Calculated properties

| compound | symmetry | system | expt. | theory | remark | result |
|---|---|---|---|---|---|---|
| Pd3Cu | Pmmm | - | - | PBEsol | - | room-temperature resistivity 13.8 micro-ohm cm |
| Y2AlSi2 | Immm | (001) plane strained biaxially by +1%, remaining dimensions unchanged | - | PBEsol | - | lowest Γ-point phonon frequency excluding acoustic modes (imaginary reported as negative) 138.7 cm-1 |
| ZnAg | P-3m1 | - | ZnAg (Pm-3m): formation enthalpy = -13 kJ/mol, or -0.068 eV/atom | RPA@r2SCAN | - | formation energy per atom -0.03 eV/atom |
| SrAu2 | Fd-3m | - | - | PET-MAD-S 1.6 (machine-learned potential) | - | bulk modulus 68 GPa |
| LaZr2Zn | P4/mmm | - | - | PBEsol | - | resistivity–mean free path product in the basal plane 15.84 10⁻¹⁶ Ω m²; c-axis resistivity–mean free path product 25.79 10⁻¹⁶ Ω m² |
| CsNaAuBi | Ama2 | - | - | PBEsol | doubtful | directionally averaged hole effective mass (harmonic mean) 0.551 m₀ |
| ordered Hf0.5Zr0.5B | P4/mmm | - | - | PBEsol | - | V/N 14.1 A^3/atom |
| ordered Sc0.2In0.8N | I-4m2 | - | - | PBEsol | - | formation energy per atom -0.33 eV/atom |
| RbScO2 | P4/nmm | - | - | r2SCAN | - | directionally averaged hole effective mass (harmonic mean) 1.940 m₀ |
| LaTiPd2Zn | I-4m2 | - | - | PBEsol | - | lowest Γ-point phonon frequency excluding acoustic modes (imaginary reported as negative) 81.80 cm-1 |
| BN | P-6m2 | - | optical gap = 6.04 eV (deep-UV cryogenic micro-photoluminescence of the exciton) | rev-vdW-DF2 | - | calculated bandgap energy 4.29 eV |
| Al3In2P4Sb | P1 | - | - | HISS | - | calculated bandgap energy 2.36 eV |
| Ga2AlAsP4 | Amm2 | - | - | r2SCAN | doubtful: two programs disagree under PBEsol | c lattice constant 10.39 Å |
| Hf2MoPd | Fm-3m | - | - | PBEsol | without LO-TO splitting | highest-frequency Γ mode without LO–TO splitting 193 cm-1 |
| Rb2K3AgO2Te | Pmm2 | - | - | HSE06 | - | conduction-band effective mass 0.58 m₀ |
| LaCuN | P42/mmc | - | - | PBEsol | - | bulk modulus 120 GPa |
| Ga2O3 | R3m | (0001)-plane biaxial strain: -1% | unstrained Ga2O3 (C2/m): volume = 10.44 Å³/atom (273 K, diffraction) | r2SCAN | - | V/N 10.1 A^3/atom |
| Rb4AuI2Cl | P2/m | - | - | WC | doubtful: it includes the strain energy of another functional's geometry | formation energy per atom -1.31 eV/atom |
| FeIn3 | P42/mnm | - | - | r2SCAN | - | a-axis length 6.819 Å; c lattice constant 7.161 Å; crystallographic density Dx 7.985 g/cm3; nearest-neighbor distance averaged over all atoms 2.605 Å |
| ordered AlP0.8As0.2 | Imm2 | - | - | PBEsol | - | formation energy per atom -0.54 eV/atom |
| ordered In0.5Al0.5Sb | P-4m2 | (001)-plane biaxial strain: +1.6% | - | HSE06 | - | a-axis length 4.565 Å; c lattice constant 12.51 Å; crystallographic density Dx 4.910 g/cm3; nearest-neighbor distance averaged over all atoms 2.751 Å; shortest Al–neighbor distance in the first coordination shell 2.707 Å; largest Al–ligand distance in the first coordination shell 2.717 Å |
| YNi3Au2 | P6/mmm | - | - | SevenNet-l3i5 (machine-learned potential) | - | lowest Γ-point phonon frequency excluding acoustic modes (imaginary reported as negative) -30.72 cm-1 |
| La2AuCu | Fm-3m | - | - | PBEsol | - | bulk modulus 68 GPa |
| CaO2 | C2/c | - | - | r2SCAN+D3(BJ)-ATM | - | ε(0) 8.8 |
| TiSe2Br2 | C2/m | on the lattice of ZrSe2Br2 | - | HSE03+SOC | - | calculated bandgap energy 1.51 eV |
| Sr4SeS5 | Cm | - | - | OFR2 | - | formation energy per atom -1.72 eV/atom |
| Cd2Hg2ZnTe5 | Cm | - | - | LDA | - | V/N 32.3 A^3/atom |
| IrNiPb4 | P4/mmm | - | - | r2SCAN | - | crystallographic density Dx 12.57 g/cm3; nearest-neighbor distance averaged over all atoms 2.839 Å; a-axis length 4.655 Å; c lattice constant 6.581 Å; mean bond length between the Pb site and its 10 nearest neighbours 3.115 Å |
| BaSrAu4Ag2Zn4 | C2/m | at a pressure of 3 GPa | - | BEEF-vdW | - | electronic density of states near the Fermi level (within about 0.4 eV) 0.361 states/eV per atom |
| MgTiPdIn | P4mm | - | - | AM05 | - | electronic density of states near the Fermi level (within about 0.2 eV) 0.879 states/eV per atom |
| BaSr2Mg | P4/mmm | - | - | HSE06 | - | V/N 50.1 A^3/atom |
| ordered In0.2Al0.8Sb | Imm2 | - | - | r2SCAN | - | calculated minimum vertical band gap 1.432 eV |